Simulation summary

* orthorhombic Ag₃PS₄ (silver orthothiophosphate) (Pmn2₁), +2.4% equibiaxial strain in (001): r2SCAN+rVV10 calculated band gap 1.4 eV [experimental value: unstrained Ag3PS4 (Pmn21): optical gap 2.43 eV (at room temperature, by diffuse reflectance)]
* FeSeS (Pmn21): GW (G₀W₀@PBEsol) calculated band gap 0.7 eV